Calculated properties

crystal & symmetry & system & method & remark & result & measured \\
\hline
Ti2NBr & Pmm2 & - & MACE-MPA-0 (machine-learned potential) & without LO-TO splitting & ω_max(Γ) 351 cm^-1 & - \\
PbCaHf2O6 & P4/mmm & - & r2SCAN & - & calculated band gap 3.68 eV & - \\
SrCoTl4 & Cmcm & - & PBE & - & net spin moment 0.00 μ_B/atom & - \\
W3MoS2Se6 & P3m1 & - & PBE+D3(BJ) & - & cell length a 3.245 Å; lattice constant c 25.22 Å; density 8.555 g/cc; mean NN distance 2.491 Å & - \\
SnGeSi2O8 & Immm & +4.5% shear strain between [001] and [100] & rSCAN & - & effective mass of electrons 0.33 mₑ & - \\
ScIn2AlN4 & P-42m & lattice fixed to that of ScGa2AlN4 & PBE & - & lowest zone-center optical phonon frequency (negative if imaginary) 95.70 cm^-1; average high-frequency dielectric constant 6.187; static refractive index n(0) averaged over directions 2.487; optical birefringence (extraordinary minus ordinary) -0.030 & - \\
Co2PI & P-6m2 & lattice fixed to that of Fe2PI & PBE & - & near-Fermi-level density of states (DOS, window half-width ≈ 0.2 eV) 1.132 states/eV per atom; Fermi velocity averaged over the Fermi surface 1.964 10⁵ m/s; electron spin polarization in an energy window around EF -49.78 %; largest on-site spin moment 0.523 μ_B & - \\
AlScFe2O6 & R3 & - & PBEsol & - & net spin moment 0.00 μ_B/atom & - \\
TaNbO5 & Pm & - & PBE & doubtful & effective mass of electrons 0.55 mₑ & - \\
ZrPtGe & F-43m & - & AM05 & without LO-TO splitting & ω_max(Γ) 218 cm^-1 & - \\
ZrSSe & P-6m2 & - & PBE+D3(BJ) & - & density 4.920 g/cc; mean NN distance 2.636 Å; cell length a 3.594 Å; average distance from the Zr site to its 6 nearest neighbors 2.636 Å & - \\
GeSi2 & Cm & - & HSE06@PBE & - & calculated band gap 0.90 eV & - \\
Cu2InAlO4 & P-3m1 & - & PBE+D3 & - & incompressibility 141 GPa & - \\
hexagonal Y2O2S & P-3m1 & +2% biaxial strain in the (11-20) plane, other dimensions held & PBE & - & effective mass of electrons 0.69 mₑ & - \\
MnBi2Te4 & - & two-dimensional crystal, +2% in-plane biaxial strain & PBEsol & - & net spin moment 0.71 μ_B/atom & - \\
InAlPAs & R3m & biaxial ε∥ = -1.5%, (0001) plane & GFN1-xTB (tight binding) & without LO-TO splitting & ω_max(Γ) 406 cm^-1 & - \\
zinc-blende GaN & F-43m & +2.4% biaxial strain in the (001) plane, other dimensions held & HSE06@PBE & - & calculated lowest direct band-gap energy E_dir 2.574 eV & unstrained GaN (zincblende, F-43m): band gap 3.3 eV (extrapolated to 0 K) \\
D019 Ti3Ga & P63/mmc & +1.5% uniaxial strain along [11-20] & rev-vdW-DF2 & - & E(ε) − E(0) 1.011 meV per atom; uniaxial stress (tension positive) 1.647 GPa & - \\
simple cubic Sn & - & - & rSCAN & doubtful & Fermi velocity averaged over the Fermi surface 13.56 10⁵ m/s & - \\
SrZrPd4Ga4 & P4mm & biaxial ε∥ = -4.5%, (001) plane & PBE & - & near-Fermi-level density of states (DOS, window half-width ≈ 0.2 eV) 0.673 states/eV per atom; E(ε) − E(0) 21.31 meV per atom; average in-plane stress (tensile positive) -3.468 GPa & - \\
NiAgCu2 & P-3m1 & - & EAM (force field) & - & C44 26.74 GPa; Poisson's ratio (Voigt–Reuss–Hill average) 0.381; polycrystalline longitudinal elastic wave velocity vl 4.131 km s⁻¹; S-wave velocity of the polycrystalline material 1.810 km s⁻¹; Debye temperature from elastic constants 256.5 K & - \\
CdZn3S4 & Pm & biaxial ε∥ = -1.6%, (100) plane & PBE0 & - & calculated lowest direct band-gap energy E_dir 3.438 eV & Cd0.25Zn0.75S (alloy, P63mc): band gap 3.2 eV (film, optical absorption) \\
Rb2FeV2O7 & P-421m & - & PBE+U & - & largest on-site spin moment 3.710 μ_B & - \\
GeC & P63/mmc & - & rev-vdW-DF2 & - & ΔEf 1.32 eV atom⁻¹ & - \\